Computed values

formula  space group  system  experiment  functional  remark  result
C$_{4}$H$_{4}$N$_{8}$  P2$_{1}$/c  pressure: 4 GPa  -  TASK  doubtful  hole effective mass (harmonic mean over directions) 2.283 mₑ
ZnAt$_{2}$  P6$_{3}$mc  -  -  rev-vdW-DF2  doubtful  effective mass of electrons 0.31 mₑ
NiCu$_{6}$ intermetallic  C2/m  -  -  r²SCAN  -  atomic volume 11.3 Å³ per atom
Sn$_{2}$Cu$_{4}$Ba$_{2}$SeS$_{5}$Te$_{2}$  P1  -  -  PET-OMat-S+D3(BJ) (machine-learned potential)  -  min. optical phonon freq. at Γ (imag. as negative) 35.62 cm-1
Mo$_{3}$S$_{4}$Te$_{2}$  P3m1  (0001) biaxial strain, ε = -3%  -  LDA  -  calculated bandgap 0.00 eV
Lu$_{2}$IrCo intermetallic  P4/mmm  pressure: 2.5 GPa  -  r²SCAN  -  magnetic moment 0.14 Bohr magnetons per atom
Ti$_{4}$CN$_{3}$  Cmmm  -0.8% uniaxial strain parallel to [010]  -  r²SCAN  -  atomic volume 9.6 Å³ per atom
AsP3  R3m  -0.75% biaxial strain in the (0001) plane  -  r2SCAN+D3(BJ)  -  lattice parameter a 3.406 angstrom; lattice parameter c 25.48 angstrom; crystallographic density D$_{x}$ 3.265 g cm⁻³; average nearest-neighbour interatomic distance 2.320 angstrom; shortest bond length from P to its first coordination sphere 2.285 angstrom; distance from phosphorus to the furthest atom in its first coordination sphere 2.354 angstrom
double perovskite WMgBa$_{2}$O$_{6}$  -  -  -  DD-RSH-CAM  -  calculated E$_{g}$ (direct) 5.370 eV
Sc3InO  Pm-3m  -  -  GGA-PBEsol  -  bulk modulus B$_{0}$ 108 GPa
C2MgN2Se2  P21/c  at 4.5 GPa  -  LDA  -  calculated E$_{g}$ (direct) 2.530 eV
W$_{2}$ZnLa$_{2}$Pb$_{2}$O$_{12}$  R$\bar{3}$  -  -  GGA-PBEsol  -  atomic volume 12.9 Å³ per atom
ZnLuAlS$_{4}$ (zinc lutetium aluminum sulfide)  I$\bar{4}$  -  -  PET-OMAD-S+D3(BJ) (machine-learned potential)  -  formation energy -1.26 eV atom⁻¹
ScGaB$_{2}$N$_{4}$  I$\bar{4}$m2  -  -  GGA-PBEsol  -  hole effective mass (harmonic mean over directions) 0.584 mₑ
Nb3Ru2Mo2  R-3m  -  -  GGA-PBEsol  -  near-Fermi-level density of states (DOS, window half-width ≈ 0.2 eV) 0.921 states/eV per atom
Ge$_{2}$AlTaO$_{6}$  R$\bar{3}$  R$\bar{3}$ ordering, 100% unlike pairs  -  MACE-MPA-0 (machine-learned potential)  doubtful: it includes the strain energy of another functional's geometry  formation energy -2.34 eV atom⁻¹
Zr6Mo  R-3  -  -  r²SCAN  -  atomic volume 22.0 Å³ per atom
1T-NbS2  P-3m1  -1% uniaxial strain along [0001]  unstrained NbS2 (P63/mmc): band gap = 0 eV (a metal, no gap)  HSE06+D3(BJ)  -  calculated bandgap 0.00 eV
Ta$_{3}$NbCo$_{8}$Ga$_{4}$ intermetallic  Pm$\bar{3}$m  spins antiparallel between neighbouring (001) planes  -  MS-B86bl  doubtful: it includes the strain energy of another functional's geometry  ΔE vs. the FM-initialized calculation 204.0 meV per Co atom
MnPd$_{4}$Cu$_{3}$Ni intermetallic  Fmm2  pressure: 2 GPa  -  r²SCAN  -  near-Fermi-level density of states (DOS, window half-width ≈ 0.2 eV) 0.450 states/eV per atom; spin polarization ratio near the Fermi energy -35.43 %; largest atomic spin magnetic moment 3.998 μB
Cd2Al2S4Se  P-3m1  -  -  r2SCAN+D3(BJ)  -  formation energy -1.00 eV atom⁻¹
TiFeBC  P4/nmm  -  -  MACE-MPA-0 (machine-learned potential)  not the ground state  atomic volume 9.5 Å³ per atom
ordered W$_{0.6}$Mo$_{0.4}$  Fmmm  -1.5% uniaxial strain parallel to [001]  -  r²SCAN  doubtful  energy difference ΔE with respect to the unstrained lattice 4.145 meV atom⁻¹
SnSbSe  Pnna  -  -  r2SCAN+rVV10  -  atomic volume 33.6 Å³ per atom
HfSi5N8  F-43m  -  -  AM05  -  formation energy -1.01 eV atom⁻¹
Mn3Co4Al  Cmmm  +2.25% biaxial strain in the (001) plane, other dimensions held  -  GGA-PBEsol  -  near-Fermi-level density of states (DOS, window half-width ≈ 0.2 eV) 0.653 states/eV per atom; spin polarization ratio near the Fermi energy 84.88 %; largest atomic spin magnetic moment 2.757 μB; energy difference ΔE with respect to the unstrained lattice 16.07 meV atom⁻¹; mean biaxial stress (tension positive) 9.813 GPa
Y$_{4}$Co$_{4}$InGa intermetallic  C2  ferromagnetic order  -  HSE  doubtful  formation energy -0.37 eV atom⁻¹
Y$_{4}$IrTe$_{3}$ (yttrium iridium telluride)  Cmmm  atomic ordering with Cmmm symmetry  -  r²SCAN  -  atomic volume 28.7 Å³ per atom
TiMo$_{2}$Se$_{3}$Te$_{3}$  P3m1  -  -  r2SCAN+rVV10  -  near-Fermi-level density of states (DOS, window half-width ≈ 0.2 eV) 0.486 states/eV per atom
AuSn intermetallic  Pm$\bar{3}$m  -  -  PET-MAD-S 1.6 (machine-learned potential)  doubtful  relative energy E$_{rel}$ (reference: P4/mmm structure) -0.01 meV atom⁻¹
Pt$_{2}$SnSSe$_{5}$  P3m1  -  -  HSE06+D3(BJ)  -  near-Fermi-level density of states (DOS, window half-width ≈ 0.2 eV) 0.073 states/eV per atom
Na$_{2}$CoSe$_{2}$ (sodium cobalt selenide)  Ibam  ferromagnetic alignment  -  GGA-PBEsol  -  largest atomic spin magnetic moment 2.023 μB